SrBiFeZrO6 (space group R3) by optB88-vdW+U (remark: not the ground state) → magnetization M 0.5 μ_B/atom
ZrMnO4 (space group No. 14), under 3 GPa pressure by AK13 → magnetization M 0.0 μ_B/atom
Fe4PtNi (space group Cmmm), +0.8% biaxial strain in the (001) plane by MVS → magnetization M 2.1 μ_B/atom
YCrFeCoC (space group Pmmm), -3% biaxial strain in the (001) plane by optPBE-vdW → magnetization M 0.3 μ_B/atom
Ni3IrPt4 (space group No. 139) by r2SCAN → magnetization M 0.5 μ_B/atom
V3Rh3Co2 (space group No. 71) by N12 → magnetization M 0.1 μ_B/atom
CsTiS2 (space group R3m) by r2SCAN+rVV10 → magnetization M 0.2 μ_B/atom
FeAl (space group Pnma) by r2SCAN → magnetization M 1.1 μ_B/atom
Ta2Mn3Al (space group No. 65), at the lattice parameters of V2Mn3Al by PBEsol → magnetization M 0.2 μ_B/atom
BiMnF6 (space group No. 148), at the lattice parameters of BiRuF6 by LDA → magnetization M 0.5 μ_B/atom
CuF3 (space group No. 12), under +4.5% shear between [010] and [001] by rev-vdW-DF2 → magnetization M 0.5 μ_B/atom
Fe2Pt3Pd7 (space group No. 12), under +1.8% shear between [010] and [100] by r2SCAN → magnetization M 0.8 μ_B/atom
VSn2PtS8 (space group No. 164), at the lattice parameters of VSn2PtSe8 by TM → magnetization M 0.1 μ_B/atom
rhombohedral CrCl3 by HSEsol → magnetization M 0.8 μ_B/atom [experimental value: saturation moment per atom 0.75 μB (rhombohedral low-temperature phase, in a saturating field, 2 K, magnetization)]
AgFeO2 (space group P63/mmc), spins parallel by WC → magnetization M 0.3 μ_B/atom
SrMnIn3 (space group No. 221), +2% [001] uniaxial strain, lateral dimensions fixed by r2SCAN+rVV10 → magnetization M 0.0 μ_B/atom
HfMn3Zn8 (space group P3m1) by rev-vdW-DF2 → magnetization M 0.7 μ_B/atom
ZrNi7 (space group No. 187) by AM05+SOC → magnetization M 0.2 μ_B/atom
Ir2CoPdSi2 (space group P3m1), -1% biaxial strain in the (0001) plane by PBEsol → magnetization M 0.1 μ_B/atom
TbTlS2 (space group No. 166) by PBEsol → magnetization M 1.5 μ_B/atom
MgCo6GaC2 (space group Fm-3m), -1.5% uniaxial strain along [111] by PBEsol → magnetization M 0.1 μ_B/atom
Co3P2O8 (space group No. 2) by PBEsol (remark: doubtful: two programs disagree under PBEsol) → magnetization M 0.7 μ_B/atom
A-site-ordered perovskite SrCu3Sn4O12 by revTPSS → magnetization M 0.1 μ_B/atom
Co5NiAl6 (space group Cmmm), on the lattice of Ru5NiAl6 by PBEsol → magnetization M 0.1 μ_B/atom